1. Zn₉Al₄Sb₄Se₉ in I4̄, No. 82: r2SCAN meta-GGA density 4.89 g/cm³, energy above competing phases 34 meV/atom, cohesive energy 2.97 eV/atom
2. Th-Co compound ThCo in R3̄m, No. 166, (0001) slab: r2SCAN+rVV10 work function 3.38 eV
3. Sr2ZnSi2O7 in P-421m: r2SCAN meta-GGA magnetic moment 0.00 μB/atom
4. rhodium aluminum silicide (Rh₂AlSi₂) in P3̄m1, No. 164: r2SCAN meta-GGA shear modulus 66.7 GPa, Young's modulus 178 GPa
5. titanium niobium selenide (TiNb₆Se₁₃) in Pm, No. 6: r2SCAN+rVV10 (remark: the magnetic order is undecided) largest atomic moment 0.71 μB, magnetisation 0.07 T, size of the spin polarisation at Fermi level 2 %, lead of parallel spins over the best other order 0.0 meV per magnetic atom
6. zirconium nitride (Zr₇N₈) in Cmcm, No. 63: r2SCAN meta-GGA formation energy -1.84 eV/atom
7. V-Mo-Tc compound V₆MoTc₂ in I4/mmm, No. 139: r2SCAN meta-GGA formation energy -0.29 eV/atom
8. brownmillerite-type Ca₂Al₂O₅, (110) slab: r2SCAN meta-GGA (remark: may be polar) surface energy 2.32 J/m2
9. palladium silicide (PdSi) in I4/mmm, No. 139: r2SCAN meta-GGA density 5.66 g/cm³, cohesive energy 4.58 eV/atom, states at Fermi level 0.506 per eV per atom [expt.: PdSi (MnP type, Pnma): density 7.62 g/cm³ (X-ray density)]
10. copper chromium oxide (CuCrO₄) in P2₁, No. 4, (010) slab: r2SCAN+U+rVV10 surface energy 0.28 J/m2
11. CsY₂AsS₂ in P3̄m1, No. 164: r2SCAN meta-GGA volume 27.7 Å³/atom
12. silver cadmium zinc telluride (AgCdZnTe₃) in C2/m, No. 12: r2SCAN+rVV10 (remark: the magnetic order is undecided) magnetic moment 0.02 μB/atom
13. Zn₃(BO₃)₂ in P1̄, No. 2: r2SCAN meta-GGA magnetic moment 0.00 μB/atom
14. Y₃Al₂B₃O₁₂ in Ia3̄d, No. 230: r2SCAN meta-GGA density 4.88 g/cm³, energy above competing phases 142 meV/atom, cohesive energy 6.83 eV/atom
15. samarium dysprosium aluminum oxide (SmDyAl₂O₆) in Pmn2₁, No. 31: r2SCAN meta-GGA bulk modulus 207 GPa
16. InGaTe2 in R3m: r2SCAN+rVV10 formation energy -0.27 eV/atom
17. Ca₃Mg₂As₂Te₂ in R3̄m, No. 166: r2SCAN+rVV10 computed band gap 1.70 eV
18. strontium lead iridium oxide (Sr₉Pb₃Ir₈O₃₆) in R3, No. 146: r2SCAN meta-GGA magnetic moment 0.00 μB/atom
19. Ag4V2O7 in C2: r2SCAN meta-GGA volume 13.8 Å³/atom
20. molybdenum boride (MoB₄) in P6₃/mmc, No. 194: r2SCAN meta-GGA magnetic moment 0.00 μB/atom
21. PbSn9O20 in P2/c: HSE06 hybrid DFT computed band gap 2.46 eV
22. CdZnO(OH)F in R3̄m, No. 166: HSE06+D3 magnetic moment 0.00 μB/atom
23. cadmium oxide (CdO₂) in Pnnm, No. 58: r2SCAN+rVV10 formation energy -0.70 eV/atom
24. potassium magnesium tin oxide (K₂MgSnO₄) in I4̄, No. 82: HSE06 hybrid DFT magnetic moment 0.00 μB/atom
25. Sr4Fe4O11 in Cmmm: r2SCAN+U volume 12.2 Å³/atom [expt.: volume 12.17 Å³/atom (diffraction)]
26. platinum molybdenum sulfide (Pt₁₅MoS₁₆) in I4̄, No. 82: r2SCAN meta-GGA bulk modulus 152 GPa
27. RhPd3ZnIn3 in P4/nmm: r2SCAN meta-GGA volume 16.3 Å³/atom
28. Na₄Si₃B₃O₁₂Br in P4̄3n, No. 218: G₀W₀@r2SCAN computed band gap by G0W0 8.84 eV
29. Be₁₁Al₂Si₁₁P₂₄ in C2, No. 5, (111̄) slab: r2SCAN meta-GGA surface energy 1.31 J/m2
30. InSn₂Te₂Br in P2₁/m, No. 11: r2SCAN+rVV10 bulk modulus 25 GPa
31. hafnium titanium nitride (Hf₅Ti₂N₈) in Cmmm, No. 65: r2SCAN meta-GGA density 10.40 g/cm³, energy above competing phases 40 meV/atom, cohesive energy 7.17 eV/atom, states at Fermi level 0.32 per eV per atom
32. barium cerium cadmium oxide (Ba₂CeCdO₅) in Ima2, No. 46: HSE06 hybrid DFT computed band gap 3.99 eV